First-principles data

According to PET-OMAD-S (machine-learned potential), trigonal Ge2Al2Se5 (P-3m1) (remark: doubtful: it includes the strain energy of another functional's geometry) has a formation enthalpy of -0.51 eV per atom.
At the PBEsol+D3(BJ) level, Ga2TeSe (P-6m2) (+0.8% uniaxial strain along [1-100]) shows a cell volume per atom of 25.8 Å³/atom.
According to GGA-PBEsol, CsSnClI2 (Pmmm) (+0.5% biaxial strain in the (001) plane) has a theoretical lowest direct band-gap energy E_dir of 1.605 eV.
According to AM05, monoclinic ZnI2O6 (P21) (-0.75% equibiaxial strain in (001)) (remark: doubtful: it relaxed to a cell whose proportions differ from the given one's by over 8%) has an elastic strain energy of 0.438 meV/atom and an average in-plane stress (σ_xx + σ_yy)/2 (tensile > 0) of -0.582 GPa.
At the GGA-PBEsol level, TaSiC2 (P3m1) shows a density of states within about 0.4 eV of the Fermi energy of 0.355 states/eV per atom.
According to r²SCAN, MgNi2O3 (P-3m1) (remark: doubtful) has a conduction-band effective mass of 1.42 m0.
At the SevenNet-l3i5 (machine-learned potential) level, orthorhombic Nb2TaSrO6 (Amm2) shows a cell volume per atom of 13.2 Å³/atom.
At the LDA level, orthorhombic Ge2AsF (Pmn21) (remark: doubtful: the gap is so narrow that the bands may be inverted) shows a conduction-band effective mass of 0.21 m0.
According to GGA-PBE, tetragonal Ni4PtPd2Fe (P4mm) (+0.75% axial strain in the [001] direction) has a lattice parameter a of 3.739 Å, a lattice parameter c of 7.365 Å, a mass density of 11.27 g cm⁻³, a mean distance to the closest neighbouring atom of 2.548 Å, a min. Pt–1NN distance of 2.583 Å and a longest Pt–neighbour distance in the first coordination sphere of 2.784 Å.
According to rev-vdW-DF2, orthorhombic ordered W0.5Mo0.5S0.5Te1.5 (Pmc21) (+2% equibiaxial strain in (001)) has a longest Te–neighbour distance in the first coordination sphere of 2.758 Å and a strain perpendicular to the (001) plane of -1.042 %.
According to HSEsol, trigonal ZnCl2 (zinc chloride) (P-3m1) has a theoretical E_g of 5.55 eV.
At the LDA level, orthorhombic Ni2MnCo3Fe2 (Pmmm) shows a theoretical E_g of 0.00 eV.
According to r²SCAN, triclinic ordered Na0.5Li0.5YS2 (P1) (Cm-type ordering) has a cell volume per atom of 21.4 Å³/atom.
At the GW (G₀W₀@PBE) level, 4H-silicon carbide (+3.6% equibiaxial strain in (0001)) shows a theoretical lowest direct band-gap energy E_dir of 4.042 eV. Experiment gives unstrained SiC (cubic, F-43m) a smallest direct gap of 6.0 eV (300 K).
At the PBE0 level, monoclinic ordered Ga0.25Al0.75N (Cm) shows a theoretical lowest direct band-gap energy E_dir of 5.639 eV. Measurements on Ga0.25Al0.75N (alloy, wurtzite, P63mc) find a band gap of 5.25 eV (film, 300 K, deep-UV photoluminescence).
At the HSE06@PBE level, a nanosheet of ordered H2Mg0.5Cd0.5O2 shows a theoretical lowest direct band-gap energy E_dir of 4.280 eV.
According to GW (G₀W₀@PBE), BC2N (Pmm2) has a theoretical lowest direct band-gap energy E_dir of 3.243 eV.
According to GGA-PBEsol, trigonal AlGaLaSb3 (P3m1) (at the lattice parameters of InGaAlSb3) has a mean distance to the closest neighbouring atom of 2.637 Å and an average distance from the La site to its 4 nearest neighbors of 2.968 Å.
At the PET-MAD-S 1.6 (machine-learned potential) level, monoclinic SnGaInO5 (P2/m) (-4.5% equibiaxial strain in (001)) shows an elastic strain energy of 43.72 meV/atom and an average in-plane stress (σ_xx + σ_yy)/2 (tensile > 0) of -11.87 GPa.
According to PBE+D3, trigonal Zn2CdTe3 (P3m1) has a conduction-band effective mass of 0.07 m0.
According to r²SCAN, trigonal ordered MoSe0.5Te1.5 (P3m1) (ε = +2% along [0001], all other strain components zero) has a theoretical lowest direct band-gap energy E_dir of 0.750 eV.
At the WC level, rock-salt ZrN (Fm-3m) shows a density of states within about 0.2 eV of the Fermi energy of 0.334 states/eV per atom and a mean carrier speed at the Fermi energy of 10.17 10⁵ m/s.
At the GGA-PBE level, B1 scandium nitride (-1% equibiaxial strain in (001)) shows a minimum optical phonon frequency ω_min at the Γ point (imaginary modes negative) of 259.5 cm^-1.
At the HSE06@PBE level, a sheet of MoSSe (+1.6% uniaxial strain in its plane, at right angles to a shortest lattice vector) (remark: doubtful) shows an electron affinity χ of 3.95 eV.